Calculated properties

## NaLi2F3 in Immm, no. 71, at p = 3 GPa
DFT-PBEsol results
remark: without LO-TO splitting
highest phonon wavenumber at q = 0 (without LO–TO splitting): 455 cm-1

## L10 NiFe in P4/mmm, no. 123, -1.5% strain applied along the [001] axis
CHGNet 0.3.0 (machine-learned potential) results
remark: without LO-TO splitting
highest phonon wavenumber at q = 0 (without LO–TO splitting): 149 cm-1

## Bi2TiAlO6 in P4/mmm, no. 123
SevenNet-l3i5 (machine-learned potential) results
remark: without LO-TO splitting
highest phonon wavenumber at q = 0 (without LO–TO splitting): 718 cm-1

## TaBGe2 in P3m1, no. 156
DFT-PBEsol results
remark: without LO-TO splitting
highest phonon wavenumber at q = 0 (without LO–TO splitting): 554 cm-1

## In2AgCuCl8 in P-4, no. 81
SevenNet-l3i5 (machine-learned potential) results
remark: doubtful: it relaxed to a cell whose proportions differ from the given one's by over 8%; without LO-TO splitting
highest phonon wavenumber at q = 0 (without LO–TO splitting): 297 cm-1

## CuCdSb in F-43m
DFT-PBEsol results
remark: without LO-TO splitting
highest phonon wavenumber at q = 0 (without LO–TO splitting): 154 cm-1

## ordered Hf0.5Zr0.5Se2 in P-3m1, no. 164, (0001)-plane biaxial strain: +2%
PBE+D3(BJ) results
remark: without LO-TO splitting
highest phonon wavenumber at q = 0 (without LO–TO splitting): 246 cm-1

## AuPd3 in Pm-3m, no. 221, using the AuCu3 cell parameters
MACE-MPA-0 (machine-learned potential) results
remark: without LO-TO splitting
highest phonon wavenumber at q = 0 (without LO–TO splitting): 278 cm-1

## La2O2Se in P-3m1, no. 164, (0001)-plane biaxial strain: -1%
DFT-PBE results
remark: without LO-TO splitting
highest phonon wavenumber at q = 0 (without LO–TO splitting): 370 cm-1

## wurtzite GaAs, (10-10)-plane biaxial strain: +2%
Tersoff (force field) results
remark: without LO-TO splitting
highest phonon wavenumber at q = 0 (without LO–TO splitting): 338 cm-1
measured: GaAs (P63mc): highest zone-centre phonon 267 cm⁻¹ (nanostructure, Raman scattering at room temperature)

## B2 NiGa
DFT-PBE results
remark: without LO-TO splitting
highest phonon wavenumber at q = 0 (without LO–TO splitting): 199 cm-1

## ThNiSn in F-43m
SevenNet-l3i5 (machine-learned potential) results
remark: without LO-TO splitting
highest phonon wavenumber at q = 0 (without LO–TO splitting): 134 cm-1

## WSi in P-6m2, no. 187
PET-OMat-S (machine-learned potential) results
remark: without LO-TO splitting
highest phonon wavenumber at q = 0 (without LO–TO splitting): 400 cm-1

## B2 TiRu, -1.2% strain applied along the [110] axis
PW91 results
remark: without LO-TO splitting
highest phonon wavenumber at q = 0 (without LO–TO splitting): 222 cm-1

## GeSi2 in Imm2, no. 44
DFT (LDA) results
remark: without LO-TO splitting
highest phonon wavenumber at q = 0 (without LO–TO splitting): 489 cm-1

## graphite (C) in P6_3/mmc, no. 194, (0001)-plane biaxial strain: +1%
optB88-vdW results
remark: without LO-TO splitting
highest phonon wavenumber at q = 0 (without LO–TO splitting): 1518 cm-1
measured: unstrained C (graphite, P63/mmc): highest zone-centre phonon 1588 cm⁻¹ (E1u infrared-active mode, infrared spectroscopy)

## GeSSe in C2/m, no. 12
DFT (LDA) results
remark: without LO-TO splitting
highest phonon wavenumber at q = 0 (without LO–TO splitting): 348 cm-1

## TlGaF4 in I-4m2, no. 119
DFT (r2SCAN) results
remark: without LO-TO splitting
highest phonon wavenumber at q = 0 (without LO–TO splitting): 609 cm-1

## Hf2Zr2TiSe10 in R-3m, no. 166
SevenNet-l3i5 (machine-learned potential) results
remark: doubtful: it relaxed to a cell whose proportions differ from the given one's by over 8%; without LO-TO splitting
highest phonon wavenumber at q = 0 (without LO–TO splitting): 271 cm-1

## ordered AlSe0.75S0.25 in P3m1, no. 156
r2SCAN+D3(BJ)-ATM results
remark: without LO-TO splitting
highest phonon wavenumber at q = 0 (without LO–TO splitting): 473 cm-1

## Ta2IrAl in Pmmm
PET-OMat-S (machine-learned potential) results
remark: without LO-TO splitting
highest phonon wavenumber at q = 0 (without LO–TO splitting): 318 cm-1

## ordered NiSi0.75Ge0.25 in Pm, no. 6
PET-OMat-S (machine-learned potential) results
remark: without LO-TO splitting
highest phonon wavenumber at q = 0 (without LO–TO splitting): 392 cm-1

## L1₀-ordered AuAg, (100) in-plane biaxial strain of +1%, no out-of-plane cell relaxation
EAM (force field) results
remark: without LO-TO splitting
highest phonon wavenumber at q = 0 (without LO–TO splitting): 148 cm-1

## Sn2CGe in Cm, no. 8
PET-MAD-S 1.6 (machine-learned potential) results
remark: without LO-TO splitting
highest phonon wavenumber at q = 0 (without LO–TO splitting): 568 cm-1

## KSrCO3F in P-6m2, +4.5% uniaxial strain along [0001], other dimensions held
DFT-PBEsol results
remark: without LO-TO splitting
highest phonon wavenumber at q = 0 (without LO–TO splitting): 1426 cm-1

## YScN2 in P4/mmm, +1.8% shear strain between [001] and [110]
DFT-PBE results
remark: without LO-TO splitting
highest phonon wavenumber at q = 0 (without LO–TO splitting): 512 cm-1

## AuAgSn2 in P-3m1, no. 164
PET-OMat-S (machine-learned potential) results
remark: without LO-TO splitting
highest phonon wavenumber at q = 0 (without LO–TO splitting): 170 cm-1

## ordered Sn0.3Si0.7 in R3m, no. 160, (0001)-plane biaxial strain: -0.8%
DFT (r2SCAN) results
remark: without LO-TO splitting
highest phonon wavenumber at q = 0 (without LO–TO splitting): 488 cm-1

## ordered Si0.5Sn0.5 in Pmma, no. 51, -2% strain applied along the [010] axis
GFN1-xTB (tight binding) results
remark: without LO-TO splitting
highest phonon wavenumber at q = 0 (without LO–TO splitting): 460 cm-1

## GeSiO4 in Cmmm
rigid-ion Morse (force field) results
remark: without LO-TO splitting
highest phonon wavenumber at q = 0 (without LO–TO splitting): 1003 cm-1

## Cu2InGaO4 in P-3m1
DFT (LDA) results
remark: without LO-TO splitting
highest phonon wavenumber at q = 0 (without LO–TO splitting): 744 cm-1

## hexagonal close-packed Al
DFT-PBEsol results
remark: without LO-TO splitting
highest phonon wavenumber at q = 0 (without LO–TO splitting): 308 cm-1